{"formula": "SbBr3", "sg": "C2/m", "case": "two-dimensional crystal, 4-layer", "xc": "PBE+D3", "calculated E_g [eV]": 2.25}
{"formula": "WMoO6", "sg": "Pmc21", "case": "two-dimensional crystal, 2-layer", "xc": "GGA-PBE", "calculated E_g [eV]": 0.52}
{"formula": "Nb3SnS8", "case": "two-dimensional crystal", "xc": "GFN1-xTB (tight binding)", "calculated E_g [eV]": 0.00}
{"formula": "WMo4C5(010) surface", "sg": "Amm2", "case": "slab thickness = 7.2 Å", "xc": "GGA-PBEsol", "calculated E_g [eV]": 0.00}
{"formula": "Mn3Sn", "case": "slab model of the (0001) surface, t ≈ 8 Å, outermost Mn atoms replaced with Ni", "xc": "PBE+D2", "calculated E_g [eV]": 0.00}
{"formula": "Al4P2AsSb(010) surface", "sg": "Cm", "case": "slab thickness = 4.1 Å", "xc": "GGA-PBE", "calculated E_g [eV]": 1.97}
{"formula": "SnGe2Se3", "sg": "Cm", "case": "(010) surface, 4.0 Å film", "xc": "DFT-LDA", "calculated E_g [eV]": 0.99}
{"formula": "cubic InAs(110) surface", "sg": "F-43m", "case": "slab thickness = 8.8 Å", "xc": "HSE06+D3(BJ)", "calculated E_g [eV]": 1.40, "measured": "bulk InAs (zinc blende, F-43m): band gap = 0.36 eV"}
{"formula": "wurtzite ZnO", "sg": "P63mc", "case": "(10-10) surface, 5.6 Å film", "xc": "PBE+D3(BJ)", "calculated E_g [eV]": 1.35, "measured": "bulk ZnO (P63mc): band gap = 3.2 eV (300 K)"}
{"formula": "Sn2Si3Ge5", "sg": "Cm", "xc": "GGA-PBE", "remark": "doubtful: the gap is so narrow that the bands may be crossed or inverted", "calculated E_g [eV]": 0.06}
{"formula": "anatase HfO2", "xc": "DFT-LDA", "calculated E_g [eV]": 4.44, "measured": "HfO2 (phase not stated): band gap = 5.6 eV"}
{"formula": "Rb2SnF6(10-10) surface", "sg": "P-3m1", "case": "slab thickness = 10.7 Å", "xc": "DFT-LDA", "calculated E_g [eV]": 5.03}
{"formula": "WMo2Ge4Si2", "sg": "C2/m", "case": "(001) surface, 18.7 Å film", "xc": "GGA-PBE", "calculated E_g [eV]": 0.00}
{"formula": "TiMoN2(10-10) surface", "sg": "P-3m1", "case": "slab thickness = 9.7 Å", "xc": "GGA-PBE", "calculated E_g [eV]": 0.00}
{"formula": "SnBiSbTe4", "sg": "R3m", "xc": "HSE", "calculated E_g [eV]": 0.51}
{"formula": "ilmenite-type LiNbO3(10-11) surface", "sg": "R-3", "case": "slab thickness = 17.3 Å", "xc": "HSE06@PBE", "calculated E_g [eV]": 5.59, "measured": "bulk LiNbO3 (R3c): band gap = 4.0 eV (approximate)"}
{"formula": "PdGe", "case": "(001) film, about 10 Å thick, with Al for the outermost Ge", "xc": "GGA-PBE", "calculated E_g [eV]": 0.00}
{"formula": "GeSiO4", "sg": "F222", "xc": "PBE0", "calculated E_g [eV]": 6.61}
{"formula": "SnPtS4(110) surface", "sg": "Imma", "case": "slab thickness = 10.2 Å", "xc": "PBE0@PBE", "calculated E_g [eV]": 2.04}
{"formula": "Al2B3As2P3", "sg": "Cm", "xc": "revPBE+D3(BJ)", "calculated E_g [eV]": 0.32}
{"formula": "Al2TeSe", "case": "sheet", "xc": "PBE0@PBE", "calculated E_g [eV]": 2.88}
{"formula": "HfZrO4(010) surface", "sg": "Pc", "case": "slab thickness = 10.1 Å", "xc": "HSE06@PBE", "calculated E_g [eV]": 5.24}
{"formula": "Tl2Ga2STe3", "sg": "Cmcm", "xc": "TASK", "calculated E_g [eV]": 1.53}
{"formula": "In2AlGa3As6", "sg": "C2", "xc": "GGA-PBEsol", "calculated E_g [eV]": 0.24}
{"formula": "SiO2", "case": "(0001) film, about 7 Å thick", "xc": "HSE06@PBE", "calculated E_g [eV]": 5.42}
{"formula": "MgCdZn2Te4(010) surface", "sg": "Cm", "case": "slab thickness = 4.5 Å", "xc": "GGA-PBE", "calculated E_g [eV]": 2.30}
{"formula": "GaAlN2(11-20) surface", "sg": "P3m1", "case": "slab thickness = 7.9 Å", "xc": "PBE0@PBE", "calculated E_g [eV]": 3.99}
{"formula": "Si5GeN8", "sg": "Pm", "xc": "PBE0@PBE", "calculated E_g [eV]": 6.32}
{"formula": "L10 MgIn(110) surface", "case": "slab thickness = 11.6 Å", "xc": "DFT-LDA", "calculated E_g [eV]": 0.00}
{"formula": "LiAg3Br4", "sg": "C2/m", "xc": "PBE0@PBE", "calculated E_g [eV]": 3.25}
{"formula": "MgZn3O4(11-20) surface", "sg": "P3m1", "case": "slab thickness = 8.1 Å", "xc": "HSE", "calculated E_g [eV]": 3.34, "measured": "MgZn3O4 (alloy, P63mc): band gap = 3.83 eV (film, optical absorption)"}
{"formula": "CsPbICl2", "sg": "P4/mmm", "xc": "GW (G₀W₀@PBE)", "calculated E_g [eV]": 2.64}